{"compound": "6H-SiC", "method": "hybrid DFT (HSE06)", "calculated smallest direct gap [eV]": 4.125, "shear modulus (Hill average) [GPa]": 201.3, "Young's modulus (Hill average) [GPa]": 468.9, "elastic constant C11 [GPa]": 526.3, "elastic constant C12 [GPa]": 116.8, "elastic constant C13 [GPa]": 58.14, "experimental value": "shear modulus = 195 GPa (α (mainly 6H), ceramic, hot-pressed, Al-based sintering aid, ultrasonic wave speeds), Young's modulus = 450 GPa (6H, approximate value), C11 = 502 GPa (6H, single crystal), C12 = 111 GPa (6-layer polytype, single crystal, 300 K), C13 = 52 GPa (6-layer polytype, single crystal, 300 K); SiC (3C, F-43m): smallest direct gap = 5.8 eV (X5v-X1c critical point transition, assigned with band calculation, reflectivity)"}
{"compound": "Ga2SnTe", "space_group": "I-42d", "method": "MS2", "calculated smallest direct gap [eV]": 0.146}
{"compound": "zinc niobium vanadium oxide (ZnNbVO6)", "space_group": "Cm", "system": "+2% uniaxial strain along [100], other dimensions held", "method": "hybrid DFT (HSE06)", "calculated smallest direct gap [eV]": 4.084, "energy relative to the unstrained cell [meV/atom]": 2.422, "uniaxial stress, positive in tension [GPa]": 3.341}
{"compound": "TlAlPo2", "space_group": "I4/mcm", "system": "+4.5% biaxial strain in the (001) plane", "method": "hybrid DFT (HSE06)", "calculated smallest direct gap [eV]": 0.616, "median energy of the optical transitions [eV]": 3.606, "energy relative to the unstrained cell [meV/atom]": 16.20, "mean in-plane stress, positive in tension [GPa]": 1.578}
{"compound": "FrK2AgAu2As2", "space_group": "C2/m", "method": "r²SCAN0", "calculated smallest direct gap [eV]": 2.164, "median energy of the optical transitions [eV]": 4.809}
{"compound": "Cu2MgCl4", "space_group": "I-42m", "method": "hybrid DFT (HSE06)", "calculated smallest direct gap [eV]": 3.426}
{"compound": "Au2ClF3", "space_group": "C2", "system": "+1.8% shear strain between [001] and [010]", "method": "HSE06+D3(BJ)", "calculated smallest direct gap [eV]": 0.601}
{"compound": "double perovskite LiBa2O6I", "method": "hybrid DFT (HSE06)", "calculated smallest direct gap [eV]": 4.420}
{"compound": "CdZn4S2Se3", "space_group": "R3m", "method": "DFT-PBEsol", "calculated smallest direct gap [eV]": 1.192}
{"compound": "C4H6N6O3", "space_group": "C2/c", "system": "at 1 GPa", "method": "HSE06+D3", "calculated smallest direct gap [eV]": 3.462}
{"compound": "Hg2MgSeTe2", "space_group": "P3m1", "method": "DFT (r2SCAN)", "calculated smallest direct gap [eV]": 0.230}
{"compound": "Pb4SnSe2Te3", "space_group": "Imm2", "method": "hybrid DFT (HSE06)", "calculated smallest direct gap [eV]": 0.745}
{"compound": "bismuth selenide (BiSe2)", "space_group": "P-1", "system": "at 1 GPa", "method": "HSE12+SOC", "calculated smallest direct gap [eV]": 0.464}
{"compound": "GeC2N4", "space_group": "Pn-3m", "system": "on the lattice of SiC2N4", "method": "SCAN+rVV10", "calculated smallest direct gap [eV]": 4.808}
{"compound": "Rb2Na2Cu2SbP", "space_group": "Pm", "method": "MVS", "calculated smallest direct gap [eV]": 1.098}
{"compound": "Cs2UO2Cl4", "space_group": "C2/m", "system": "+2.25% biaxial strain in the (001) plane, other dimensions held", "method": "hybrid DFT (HSE06)", "calculated smallest direct gap [eV]": 4.214}
{"compound": "SrB2PbO6", "space_group": "R-3", "system": "+3% biaxial strain in the (0001) plane", "method": "r²SCANh", "calculated smallest direct gap [eV]": 3.875}
{"compound": "rubidium lithium tungsten oxide (RbLiWO4)", "space_group": "P63", "method": "GW (G₀W₀@HSE06)", "calculated smallest direct gap [eV]": 7.339}
{"compound": "C26H8I2F14N2O4", "space_group": "P-1", "method": "GW (G₀W₀@PBEsol)", "calculated smallest direct gap [eV]": 3.386}
{"compound": "KSrGeO3F", "space_group": "P-6m2", "method": "DFT (LDA)", "calculated smallest direct gap [eV]": 2.643}
{"compound": "C2H18CdN2O12S2", "space_group": "P-1", "system": "at 0.5 GPa", "method": "DFT (LDA)", "calculated smallest direct gap [eV]": 4.693}
{"compound": "lanthanum molybdenum nitride (LaMoN3)", "space_group": "P21/m", "system": "+2% biaxial strain in the (001) plane", "method": "hybrid DFT (HSE06)", "calculated smallest direct gap [eV]": 2.442}
{"compound": "Rb2O8IBr", "space_group": "I-4m2", "system": "on the lattice of Cs2O8IBr", "method": "TPSS", "calculated smallest direct gap [eV]": 2.874}
{"compound": "cadmium sulfide (CdS)", "space_group": "R3m", "system": "+3% uniaxial strain along [1-100], other dimensions held", "method": "TASK", "calculated smallest direct gap [eV]": 2.580, "experimental value": "unstrained CdS (P63mc): band gap = 2.5 eV (298 K)"}
{"compound": "MgGa2SnO6", "space_group": "P-3m1", "method": "evGW0@r²SCAN", "calculated smallest direct gap [eV]": 3.082, "median energy of the optical transitions [eV]": 12.36}
{"compound": "BePb5S4Te2", "space_group": "P3m1", "method": "hybrid DFT (HSE06)", "calculated smallest direct gap [eV]": 1.608}
{"compound": "Ga3B3As4P2", "space_group": "P3m1", "method": "DFT (r2SCAN)", "calculated smallest direct gap [eV]": 0.331}
{"compound": "In4Al3P3As4", "space_group": "R3m", "system": "at 4.5 GPa", "method": "hybrid DFT (HSE06)", "calculated smallest direct gap [eV]": 1.836}
{"compound": "molybdenum vanadium rhenium telluride (Mo2VReTe8)", "space_group": "Imm2", "system": "+2% biaxial strain in the (010) plane, other dimensions held", "method": "r²SCAN+rVV10", "calculated smallest direct gap [eV]": 0.675}
{"compound": "Ba3SiS4O", "space_group": "R3m", "system": "at 1 GPa", "method": "hybrid DFT (HSE06)", "calculated smallest direct gap [eV]": 3.886}
{"compound": "bismuth sulfide (Bi2S3)", "space_group": "P31c", "system": "+1.6% biaxial strain in the (0001) plane, other dimensions held", "method": "hybrid DFT (HSE06)", "calculated smallest direct gap [eV]": 1.958, "hole mass (harmonic mean over directions) [m_e]": 1.351, "energy relative to the unstrained cell [meV/atom]": 1.766, "mean in-plane stress, positive in tension [GPa]": 0.709, "experimental value": "Bi2S3 (Pnma): smallest direct gap = 1.7 eV (electrodeposited film)"}
{"compound": "InAl7As7Bi", "space_group": "Cm", "method": "evGW0@r²SCAN", "calculated smallest direct gap [eV]": 1.385}